DFT results

Crystal  Space group  System  lab value  Method  Result
KFeO2 (potassium iron oxide)  Pna21, #33  transition: Néel  KFeO2 (Pbca): Néel temperature 1000 K (roughly, by neutron diffraction, on a powder)  r2SCAN+U fit to orders, Monte Carlo  Néel point from a spin-model fit to magnetic orders 785 K
La2Te  I4/mmm  -  -  PBE  E_f -0.83 eV per atom
intermetallic SmNiZn  P-62m, #189  -  -  PBE  bulk elastic modulus 82 GPa
K4Cu3Cl8 (potassium copper chloride)  Cmmm, #65  -  -  r2SCAN+rVV10  E_f -1.53 eV per atom
Sc2CI2  R-3m, #166  -  -  r2SCAN+rVV10  cell volume per atom 23.1 Å³/atom
TlAg2I3 (thallium silver iodide)  P-4m2, #115  -  -  r2SCAN+rVV10  magnetic moment 0.00 μB/atom
MnWF5 (manganese tungsten fluoride)  I-4, #82  -  -  r2SCAN+U  cell volume per atom 15.2 Å³/atom
Ca2PbHfO6 (calcium lead hafnium oxide)  P21/c, #14  -  -  r2SCAN+rVV10  cell volume per atom 13.0 Å³/atom
Hf2Zr3O10 (hafnium zirconium oxide)  Imm2, #44  -  -  HSE06  theoretical minimum direct energy gap 5.59 eV
CsCoO2  P212121  -  CsCoO2 (Cmce): ordered moment 2.628 μB (for Co, 300 K, neutron powder diffraction)  r2SCAN+U  highest magnetic moment on any atom 2.68 Bohr magnetons; magnetisation μ_0M 0.00 T; ferromagnetic stabilization energy relative to the lowest competing magnetic order -254 meV per magnetic atom
Ge3As4Te2  P-3m1, #164  -  -  r2SCAN+rVV10  magnetic moment 0.00 μB/atom
Rb2FeO3 (rubidium iron oxide)  Cmcm, #63  -  -  r2SCAN  theoretical minimum direct energy gap 0.77 eV
Be2(SO4)F2  I-42d  -  -  r2SCAN  theoretical density 2.37 g/cm3; cohesive energy E_c 5.11 eV per atom
Ag2PbO2 (silver lead oxide)  C2/c, #15  -  -  PBE  magnetic moment 0.00 μB/atom
Au2TcCl6 (gold technetium chloride)  P-1, #2  -  -  r2SCAN+rVV10  theoretical density 5.43 g/cm3; energy relative to the most stable decomposition products 61 meV/atom; cohesive energy E_c 3.12 eV per atom
Be3SiB2  I-42d, #122  -  -  r2SCAN  bulk elastic modulus 163 GPa
PNH3I3  P1, #1  -  -  optB86b-vdW  magnetic moment 0.00 μB/atom
NaMn3O6  Cmcm  -  -  r2SCAN+U  theoretical density 3.79 g/cm3; energy relative to the most stable decomposition products 16 meV/atom
RbAuUSe3 (rubidium gold uranium selenide)  Cmcm, #63  -  -  r2SCAN+rVV10  theoretical energy band gap 0.50 eV
intermetallic YPt4Al  Cmmm, #65  -  -  r2SCAN  E_f -1.07 eV per atom
3R-ZrCl2  R3m, #160  -  -  r2SCAN+D3  magnetic moment 0.00 μB/atom
beta-MoCl3  -  -  MoCl3 (monoclinic): density 3.74 g/cm³ (298 K)  r2SCAN+rVV10  theoretical density 3.71 g/cm3; energy relative to the most stable decomposition products -89 meV/atom; cohesive energy E_c 3.75 eV per atom
MoNi4Rh4  I4/mmm  -  -  PBE  magnetic moment 0.00 μB/atom
PmPd6Zn  Fm-3m  -  -  r2SCAN  theoretical density 10.83 g/cm3; energy relative to the most stable decomposition products 72 meV/atom; density of states at the Fermi energy 0.62 per eV per atom